When intermetallic Ru2RhCo4Ni (P4/mmm) is calculated with LDA (VWN), the net magnetic moment μ is 0.00 μB/atom. We ran optB88-vdW on FeSr2O3Cl (P4/nmm) and found that its net magnetic moment μ is 0.64 μB/atom. We ran HSE on cobalt platinum bromide (CoPtBr6) (C2/m) (AFM, alternating (001) planes) and found that its net magnetic moment μ is 0.00 μB/atom. When intermetallic CrFeNi6 (P4/mmm) is calculated with GGA-PBEsol, the net magnetic moment μ is 0.82 μB/atom. We ran GGA-PBEsol on iron aluminum germanide (FeAlGe) (I4mm) and found that its net magnetic moment μ is 0.33 μB/atom. We ran r²SCAN on CdCr2SnO6 (R3) and found that its net magnetic moment μ is 0.60 μB/atom. When AlB2-type PuB2 (P6/mmm) (+3% axial strain along [0001] at fixed cross-section) is calculated with r²SCAN (remark: not the ground state), the net magnetic moment μ is 1.50 μB/atom. When IrCo6Ni5 (Cmmm) (+4.5% uniaxial strain along [001], other dimensions held) is calculated with r²SCAN, the net magnetic moment μ is 1.33 μB/atom. When cobalt nickel platinum germanide (CoNi3PtGe) (P3m1) (at the lattice parameters of CoNi3SiGe) is calculated with r²SCAN, the net magnetic moment μ is 0.45 μB/atom. When intermetallic MnPtNiIn (F-43m) (at 4 GPa) is calculated with GGA-PBEsol, the net magnetic moment μ is 1.04 μB/atom. When neodymium telluride (NdTe3) (Cmcm) is calculated with rev-vdW-DF2, the net magnetic moment μ is 0.76 μB/atom. When RbReF6 (R-3) (on the lattice of CsReF6) is calculated with r²SCAN, the net magnetic moment μ is 0.25 μB/atom. When neptunium copper sulfide (NpCuS2) (P2_1/c) is calculated with GGA-PBEsol, the net magnetic moment μ is 1.00 μB/atom. We ran PBE+U on barium scandium vanadium oxide (Ba2ScVO6) (Fm-3m) and found that its net magnetic moment μ is 0.00 μB/atom. We ran GGA-PBEsol on LaVO3 (C2/m) (remark: doubtful: it relaxed to a cell whose proportions differ from the given one's by over 8%) and found that its net magnetic moment μ is 0.00 μB/atom. When Co4PtRh3 (R3m) is calculated with BEEF-vdW, the net magnetic moment μ is 1.05 μB/atom. When intermetallic CoAgCu6 (P2/m) is calculated with GGA-PBEsol, the net magnetic moment μ is 0.17 μB/atom. We ran PBEsol+SOC on MnRu2Li (Fm-3m) (remark: not the ground state) and found that its net magnetic moment μ is 0.14 μB/atom. We ran GGA-PBEsol on intermetallic MnFe3PtNi (Pmm2) (remark: doubtful) and found that its net magnetic moment μ is 0.94 μB/atom. We ran HSE on EuHCl (P4/nmm) and found that its net magnetic moment μ is 2.33 μB/atom. When inverse Heusler Fe2CoSi (F-43m) (+3% biaxial strain in the (001) plane, other dimensions held) is calculated with HSE12s (remark: doubtful: the run may have ended in a false, metastable or unconverged electronic or spin state), the net magnetic moment μ is 1.90 μB/atom. Measurements on unstrained Fe2CoSi (F-43m) find a saturation moment per atom of 1.22 μB (polycrystal, 5 K, SQUID magnetometry at 5 T). When intermetallic HfCoPdIn (P-43m) is calculated with LDA (remark: doubtful), the net magnetic moment μ is 0.16 μB/atom. We ran r²SCAN on intermetallic Pd3PtNi6 (Pm) (ordered Pm structure with 54% unlike-atom pairs) and found that its net magnetic moment μ is 0.62 μB/atom. When intermetallic MnPd10 (C2/m) is calculated with r²SCAN, the net magnetic moment μ is 0.69 μB/atom. When Heusler AlCo2Nb (Fm-3m) (uniaxially strained by -1% along [001]) is calculated with vdW-DF2, the net magnetic moment μ is 0.50 μB/atom. Measurements on unstrained AlCo2Nb (L2_1, Fm-3m) find a saturation moment per atom of 0.338 μB. When Gd2B3C2 (Cmmm) (+1.5% uniaxial strain along [001], other dimensions held) is calculated with r²SCAN+SOC, the net magnetic moment μ is 2.05 μB/atom. We ran GGA-PBEsol on rubidium lithium chromium oxide (RbLi2CrO4) (I-42m) (AFM, alternating (110) planes) and found that its net magnetic moment μ is 0.00 μB/atom. We ran MS-B86bl on D023 MnPd3 (I4/mmm) (remark: not the ground state) and found that its net magnetic moment μ is 1.24 μB/atom. We ran GGA-PBEsol on UB2C (R-3m) and found that its net magnetic moment μ is 0.39 μB/atom. When intermetallic Fe3PtPdNi7 (Fmmm) is calculated with r²SCAN, the net magnetic moment μ is 1.30 μB/atom. We ran MS-PBEl on intermetallic Mn2CoIn (F-43m) (remark: doubtful) and found that its net magnetic moment μ is 0.47 μB/atom. As measured, it has a saturation moment per atom of 0.475 μB (polycrystal, 5 K, SQUID). We ran PBEsol+SOC on iron silver sulfide (Fe2AgS4) (Fd-3m) (remark: not the ground state) and found that its net magnetic moment μ is 0.40 μB/atom.